Compound & Symmetry & System & experiment & Functional & Remark & Result \\
\hline
InAlPSb & P2221 & - & - & rev-vdW-DF2 & doubtful: the gap is so narrow that the bands may be inverted & me* 0.06 m₀ \\
Pd2Co3In3 & P-62m & - & - & PET-OMat-S (machine-learned potential) & - & E_form 0.0 eV/atom \\
LiNbO2 & P63/mmc & -2% biaxial strain in the (10-10) plane & unstrained LiNbO2 (P63/mmc): volume 9.66 Å³/atom (diffraction) & HISS & - & volume per atom 9 Å³/atom \\
Ba3SiSe5 & I4/mcm & - & - & DFT-r2SCAN & - & minimum optical phonon frequency ω_min at the Γ point (imaginary modes negative) 37.43 cm⁻¹; average high-frequency dielectric constant 5.445; n∞ (orientational average) 2.333; ne − no 0.036 \\
Rb2Zn2OSe2 & C2/m & +1% uniaxial strain along [100] & - & DD-r2SCANH & - & calculated minimum vertical band gap 3.870 eV \\
Ag3GaP2O8 & C2/m & fixed Na3GaP2O8 cell & - & DFT-PBEsol & - & calculated minimum vertical band gap 1.880 eV \\
YRh & P63/mmc & - & - & DFT-HSE06 & - & calculated E_gap 0.0 eV \\
zinc diarsenide & P-3m1 & - & - & DFT-PBEsol & - & DOS within ~0.2 eV of EF 0.353 states/eV per atom; average Fermi velocity 9.030 10⁵ m/s \\